Computed values

crystal	symmetry	theory	a-axis CTE at room temperature [ppm/K]	αb (300 K) [ppm/K]	αc(300 K) [ppm/K]	experiment
MgZn3Se4	I-42m	r2SCAN meta-GGA	7.2	7.2	7.7	-
MoRu₃	P6₃/mmc, No. 194	r2SCAN meta-GGA	6.0	6.0	8.7	-
SrAg₂Ge₂	I4/mmm, No. 139	r2SCAN meta-GGA	23.0	23.0	9.1	-
Nb₇B₆C₃	Cmmm, No. 65	r2SCAN meta-GGA	4.3	5.6	7.2	-
RuSi4P4	P1	r2SCAN meta-GGA	4.5	5.3	4.7	-
rhombohedral LaNiO₃	-	r²SCAN+U	5.3	5.3	20.0	linear thermal expansion coefficient 12.3 10⁻⁶/K (298 to 1073 K, oxygen-nonstoichiometric (3-δ), may include chemical expansion)
SrPdIn₂	Cmcm, No. 63	r2SCAN meta-GGA	13.4	24.0	16.1	-
Pb2ZrTiO6	P4mm	r2SCAN meta-GGA	14.7	14.7	-19.7	-
BaSrO2	R-3m	r2SCAN meta-GGA	14.2	14.2	13.1	-
ZnMnGeO₄	Pnma, No. 62	r²SCAN+U	16.8	7.5	6.6	-
trigonal Te	P3121	r²SCAN+rVV10	31.0	31.0	-1.3	linear thermal expansion coefficient 27.2 10⁻⁶/K (hexagonal, in the basal plane, 300 K), linear thermal expansion coefficient -1.6 10⁻⁶/K (A8, along c)
BaSrTa2O7	Immm	r2SCAN meta-GGA	4.8	6.5	16.0	-
AlB2-type magnesium diboride	-	r2SCAN meta-GGA	6.5	6.5	13.4	linear thermal expansion coefficient 5.4 10⁻⁶/K (in the basal plane, 250 K, neutron powder diffraction), linear thermal expansion coefficient 11.4 10⁻⁶/K (AlB2 type, along c, 298 K)
diyttrium carbide electride	R3̄m, No. 166	r²SCAN+rVV10	8.8	8.8	3.2	-
orthorhombic BeSiN2	Pna21	r2SCAN meta-GGA	3.3	4.2	3.1	-
EuIrSi₃	I4mm, No. 107	r2SCAN meta-GGA	11.9	11.9	5.6	-
ordered Ga₀.₂₅Al₁.₇₅O₃	R3̄, No. 148	r2SCAN meta-GGA	5.5	5.5	6.3	-
zeta-Fe2N-type tungsten semicarbide	-	r2SCAN meta-GGA	6.9	3.4	4.9	linear thermal expansion coefficient 5.8 10⁻⁶/K (orthorhombic)
CaNiGe₂	Cmcm, No. 63	r2SCAN meta-GGA	20.0	4.2	17.4	-
Sr₂Zr₇O₁₆	R3̄, No. 148	r2SCAN meta-GGA	7.4	7.4	7.4	-
Cu2InGaSe4	I-4	r2SCAN meta-GGA	10.0	10.0	8.2	-
ferrous oxide	C2/c, No. 15	r²SCAN+U	14.0	8.2	12.9	FeO (Fm-3m): linear thermal expansion coefficient 12 10⁻⁶/K, linear thermal expansion coefficient 12.2 10⁻⁶/K (mean value)
scheelite SrWO4	I41/a	r2SCAN meta-GGA	8.8	8.8	17.8	linear thermal expansion coefficient 5.86 10⁻⁶/K (in the basal plane, 303 K, quoted from Deshpande and Suryanarayana), linear thermal expansion coefficient 27.3 10⁻⁶/K (scheelite, single crystal, along c)
layered lithium niobite	-	r2SCAN meta-GGA	8.1	8.1	18.4	-
bismuth indate	Pnma, No. 62	r2SCAN meta-GGA	0.0	11.5	11.6	-